K4Se3 [R-3m]; r2SCAN+rVV10; volume: 34 Å³/atom
monoclinic BiBO<sub>3</sub> (bismuth orthoborate) [P2/c, No. 13]; HSE06+D3; volume: 13 Å³/atom; vs expt.: BiBO3 (P21/c): volume = 13.07 Å³/atom (diffraction)
hexagonal BiBS<sub>3</sub> [P6<sub>3</sub>, No. 173]; r2SCAN+rVV10; volume: 23 Å³/atom
cubic Cr<sub>2</sub>Ga<sub>3</sub>Lu<sub>3</sub>O<sub>12</sub> [Ia-3d, No. 230]; r2SCAN+U; volume: 11 Å³/atom
SrBiO2Cl [I41/amd]; DFT-r2SCAN; volume: 20 Å³/atom
ThOs2Si2 [I4/mmm]; r2SCAN+rVV10; volume: 17 Å³/atom
thorite (thorium silicate); r2SCAN0; volume: 13 Å³/atom; vs expt.: volume = 13.39 Å³/atom (diffraction)
triclinic RhVO<sub>4</sub> (rhodium vanadate) [P-1, No. 2]; DFT-r2SCAN; volume: 10 Å³/atom
monoclinic Fe<sub>3</sub>NiLi<sub>2</sub>F<sub>12</sub> [P2, No. 3]; r2SCAN+U; volume: 11 Å³/atom
orthorhombic ScZnKTe<sub>3</sub> [Cmcm, No. 63]; DFT-r2SCAN; volume: 31 Å³/atom
tetragonal CuLaBaTlO<sub>5</sub> [P4mm, No. 99]; DFT-r2SCAN; volume: 15 Å³/atom
CaSeO4 [I41/a]; DFT-PBE; volume: 13 Å³/atom
monoclinic In<sub>4</sub>Lu [C2/m, No. 12], NM calculation; DFT-r2SCAN; volume: 24 Å³/atom
orthorhombic Sn<sub>3</sub>CoFe<sub>2</sub> [Cmmm, No. 65]; DFT-r2SCAN; volume: 18 Å³/atom
rhombohedral NaAlC<sub>2</sub>O<sub>6</sub> [R-3, No. 148]; DFT-r2SCAN; volume: 10 Å³/atom
diyttrium carbide electride [R-3m, No. 166]; DFT-PBE; volume: 23 Å³/atom; vs expt.: volume = 22.71 Å³/atom (diffraction)
tetragonal V<sub>2</sub>BiGdO<sub>8</sub> [I-4, No. 82]; DFT-r2SCAN; volume: 12 Å³/atom
ZnGeS2 [P6_3mc]; DFT-r2SCAN; volume: 21 Å³/atom
hexagonal ZnIr<sub>2</sub>Co [P-6m2, No. 187]; DFT-PBEsol; volume: 13 Å³/atom
BaMn4As3 [P4/mmm]; DFT-r2SCAN; volume: 21 Å³/atom
AgAuS [I41/amd]; DFT-r2SCAN; volume: 25 Å³/atom
K2LiGaAs2 [Ibam]; DFT-PBE; volume: 26 Å³/atom; vs expt.: K2LiGaAs2 (Cmce): volume = 24.63 Å³/atom (diffraction)
LaPd3Pt2 [Cmmm]; DFT-r2SCAN; volume: 18 Å³/atom
double perovskite TaScBa<sub>2</sub>O<sub>6</sub> [Fm-3m, No. 225]; DFT-r2SCAN; volume: 14 Å³/atom